{"formula": "AuAlTeSe", "sg": "P4mm", "xc": "rVV10", "density of states within about 0.2 eV of the Fermi level [states/eV per atom]": 0.251}
{"formula": "BaAg2HfSe4", "sg": "I222", "xc": "PET-OMAD-S (machine-learned potential)", "bulk modulus [GPa]": 35}
{"formula": "Zr8W", "sg": "I4/mmm", "case": "+0.5% biaxial strain in the (001) plane", "xc": "HSE12", "density of states within about 0.2 eV of the Fermi level [states/eV per atom]": 1.167}
{"formula": "GeBi6Te10", "sg": "R-3m", "xc": "rev-vdW-DF2", "energy of formation [eV per atom]": -0.21, "observed": "formation enthalpy = -312.8 kJ/mol (powder, 298 K, EMF of concentration cells)"}
{"formula": "Zr2NiSbP", "sg": "P63/mmc", "case": "+3.6% biaxial strain parallel to (0001)", "xc": "PBEsol", "volume [Å³ per atom]": 18.4}
{"formula": "Cr2B3", "sg": "Cmcm", "case": "-0.5% uniaxial strain along [010]", "xc": "r2SCAN", "longest distance from B to its first shell of neighbours [Å]": 1.761, "mean transverse strain [%]": 0.122}
{"formula": "Sr2RhMnN", "sg": "P4/mmm", "xc": "PBEsol", "energy of formation [eV per atom]": -0.06}
{"formula": "InCr4NiSe8", "sg": "F-43m", "xc": "optB88-vdW", "remark": "doubtful", "density of states within about 0.4 eV of the Fermi level [states/eV per atom]": 0.416, "spin polarisation near the Fermi level [%]": 65.01, "largest spin moment on one atom [μB]": 2.849}
{"formula": "Ag10Au2In3Sn", "sg": "Pmmm", "xc": "BEEF-vdW", "remark": "doubtful", "density of states within about 0.4 eV of the Fermi level [states/eV per atom]": 0.347}
{"formula": "MnPt3", "sg": "P4/mmm", "xc": "PBEsol", "density of states within about 0.4 eV of the Fermi level [states/eV per atom]": 0.904, "largest spin moment on one atom [μB]": 3.250, "observed": "MnPt3 (Cu3Au type, Pm-3m): ordered moment = 3.64 μB (for Mn)"}
{"formula": "TaWMo4CoIr", "sg": "Pmm2", "xc": "r2SCAN", "density of states within about 0.2 eV of the Fermi level [states/eV per atom]": 0.974, "spin polarisation near the Fermi level [%]": -2.66, "largest spin moment on one atom [μB]": 1.762}
{"formula": "Mg3Y3Au2Cu", "sg": "P-62m", "xc": "PET-OMat-S (machine-learned potential)", "lowest optical phonon at the zone centre (negative if imaginary) [cm⁻¹]": 64.69}
{"formula": "Ta2Ru2SiGe", "sg": "Pm", "xc": "MS1", "remark": "doubtful: it includes the strain energy of another functional's geometry", "energy of formation [eV per atom]": -0.24}
{"formula": "MgHg5S2Te4", "sg": "P3m1", "case": "-1.2% biaxial strain parallel to (0001)", "xc": "PET-MAD-S 1.6+D3(BJ) (machine-learned potential)", "volume [Å³ per atom]": 30.9}
{"formula": "Sr2Ba2Mg2P2BiSb", "sg": "Cm", "xc": "r2SCAN", "energy of formation [eV per atom]": -1.10}
{"formula": "C10H10Cl4N2Pt", "sg": "C2/m", "case": "at p = 3 GPa", "xc": "HSE06+D3(BJ)", "calculated band gap [eV]": 2.14}
{"formula": "Ni5Cu7", "sg": "P3m1", "xc": "PET-OMat-S (machine-learned potential)", "volume [Å³ per atom]": 11.3}
{"formula": "HfLi4Zn", "sg": "F-43m", "xc": "PBEsol", "energy of formation [eV per atom]": 0.25}
{"formula": "LuNiIn2", "sg": "Cmcm", "xc": "PBEsol", "energy of formation [eV per atom]": -0.45}
{"formula": "InAlP2", "sg": "P-4m2", "case": "uniaxial [001] strain of +3%, laterally clamped", "xc": "HSE06@PBE", "calculated band gap [eV]": 2.21, "observed": "Al0.5In0.5P (alloy, F-43m): smallest direct gap = 2.69 eV (film, 5 K)"}
{"formula": "Pt4In3Sn", "sg": "I4/mmm", "xc": "PET-OMAD-S (machine-learned potential)", "Poisson's ratio (Hill average)": 0.427, "longitudinal speed of sound in a polycrystal [km/s]": 3.447, "transverse speed of sound in a polycrystal [km/s]": 1.233, "elastic Debye temperature [K]": 160.1}
{"formula": "LaScO3", "sg": "P2/c", "case": "on the lattice of LaLuO3", "xc": "HISS", "calculated smallest direct gap [eV]": 5.728, "observed": "unstrained LaScO3 (Pnma): band gap = 6.0 eV (onset of optical conductivity)"}
{"formula": "Ba2CaSn2O7", "sg": "I4/mmm", "case": "at p = 10 GPa", "xc": "r2SCAN", "volume [Å³ per atom]": 14.0}
{"formula": "SrBi2S4", "sg": "R3m", "case": "ordered R3m structure with 10% unlike-atom pairs", "xc": "r2SCAN+D3(BJ)", "density [g/cm³]": 5.809, "mean distance to the nearest neighbour [Å]": 2.819, "lattice constant a [Å]": 4.106, "lattice constant c [Å]": 74.46}
{"formula": "Fe5Ir", "sg": "Amm2", "xc": "PBEsol", "remark": "doubtful", "calculated band gap [eV]": 0.00}
{"formula": "KPH", "sg": "P1", "case": "ε_[100] = -1.5%, uniaxial", "xc": "PET-OMat-S (machine-learned potential)", "remark": "doubtful: this method may have relaxed the cell to another structure than the given one", "energy relative to the unstrained cell [meV/atom]": 0.202, "uniaxial stress, positive in tension [GPa]": -0.195}
{"formula": "Pb3CdSe4", "sg": "Amm2", "case": "on the lattice of Pb3CdS4", "xc": "r2SCAN+rVV10", "mean distance to the nearest neighbour [Å]": 2.772, "mean distance from the Se site to its 5 nearest neighbours [Å]": 2.886}
{"formula": "LiGe6", "sg": "Cmcm", "xc": "r2SCAN", "energy of formation [eV per atom]": 0.07}
{"formula": "AgCu", "sg": "P4/mmm", "case": "ε_[110] = -2.25%, uniaxial", "xc": "WC", "density of states within about 0.2 eV of the Fermi level [states/eV per atom]": 0.287, "mean Fermi velocity [10⁵ m/s]": 10.01}
{"formula": "C6H7N3O3", "sg": "P21/c", "case": "+1.6% biaxial strain in the (001) plane", "xc": "r2SCAN+D3(BJ)", "lattice constant a [Å]": 9.168, "lattice constant b [Å]": 11.40, "lattice constant c [Å]": 6.546, "density [g/cm³]": 1.643, "mean distance to the nearest neighbour [Å]": 1.130, "shortest distance from N to its first shell of neighbours [Å]": 1.028}
{"formula": "CoNiRhSe4", "sg": "Cm", "xc": "BEEF-vdW", "remark": "doubtful: it includes the strain energy of another functional's geometry", "energy of formation [eV per atom]": -0.25}
{"formula": "HgSnBi2", "sg": "Fm-3m", "case": "at p = 3 GPa", "xc": "PBEsol", "remark": "doubtful", "density of states within about 0.2 eV of the Fermi level [states/eV per atom]": 0.634, "mean Fermi velocity [10⁵ m/s]": 8.581}